* CaIn$_{2}$O$_{4}$ [P2$_{1}$/m, monoclinic]: DFT (PBEsol) (remark: without LO-TO splitting) top zone-centre optical mode 571 cm-1
* YLuO3 [R32]: r2SCAN meta-GGA lowest optical phonon frequency at Γ (imaginary shown as negative) 133.2 cm-1, mean phonon thermal conductivity κ$_{ph}$ at a temperature of 300 K 10.68 W/m-K, in-plane (⊥ c) lattice thermal conductivity at room temperature 10.93 W/m-K, c-axis component of the lattice thermal conductivity tensor at room temperature 10.17 W/m-K, average κ$_{L}$ at room temperature (isotopically pure) 10.68 W/m-K
* Mg$_{2}$NiAg [Fm$\bar{3}$m, cubic]: PET-OMAD-S (machine-learned potential) modulus of rigidity (Hill average) 28.80 GPa, modulus of elasticity (Hill average) 77.10 GPa, single-crystal elastic constant C11 92.50 GPa, single-crystal elastic constant C12 73.15 GPa, single-crystal elastic constant C44 57.36 GPa, Voigt-Reuss-Hill Poisson ratio ν$_{VRH}$ 0.339
* HfTe [P6$_{3}$mc, hexagonal]: DFT (PBEsol) E$_{f}$ -0.2 eV per atom
* BaPbSn$_{2}$F$_{8}$ [Imm2, orthorhombic]: HLE17 electron effective mass 1.53 m_e
* CaSc$_{2}$HfO$_{6}$ [R$\bar{3}$, rhombohedral]: MACE-MPA-0 (machine-learned potential) E$_{f}$ -3.6 eV per atom
* BaCa$_{2}$SeO$_{6}$ [R$\bar{3}$, rhombohedral]: r2SCAN meta-GGA lowest optical phonon frequency at Γ (imaginary shown as negative) 90.20 cm-1, mean electronic dielectric constant ε$_{∞}$ 3.558, n$_{avg}$ (long-wavelength limit, mean over directions) 1.886, birefringence n$_{∥}$ − n$_{⊥}$ relative to the optic axis -0.015
* δ′-NbN [P63/mmc], +0.8% uniaxial strain along [0001]: SevenNet-l3i5 (machine-learned potential) volume 11 Å³/atom; vs expt.: unstrained NbN (P63/mmc): volume 10.55 Å³/atom (diffraction)
* Nb$_{3}$Pd [Cmmm, orthorhombic]: PET-MAD-S 1.6 (machine-learned potential) E$_{f}$ -0.1 eV per atom
* BaYCa2Pt [P4/mmm]: r2SCAN-L (remark: doubtful) density of electronic states g(E) within roughly 0.2 eV on either side of the Fermi level 0.884 states/eV per atom
* Hf3SnO8 [C2/m]: DFT (PBEsol) lowest optical phonon frequency at Γ (imaginary shown as negative) 77.24 cm-1
* Al$_{7}$N$_{2}$P$_{4}$As [R3m, rhombohedral]: r2SCAN+rVV10 (remark: doubtful: the gap is so narrow that the bands may be crossed or inverted) calculated energy band gap 0.1 eV
* skutterudite IrSb$_{3}$, under biaxial strain of -0.8% in the (111) plane: DFT (PBEsol) volume 25 Å³/atom; vs expt.: unstrained IrSb3 (Im-3): volume 24.76 Å³/atom (diffraction)
* PtPdAgGa [P4mm]: DFT (PBEsol) bulk modulus 174 GPa
* Ru2CuAl3 [Cmmm]: HISS Debye temperature (elastic) 585.2 K
* MoCr2Al [Fm-3m]: DFT-LDA net spin moment 0.7 μB per atom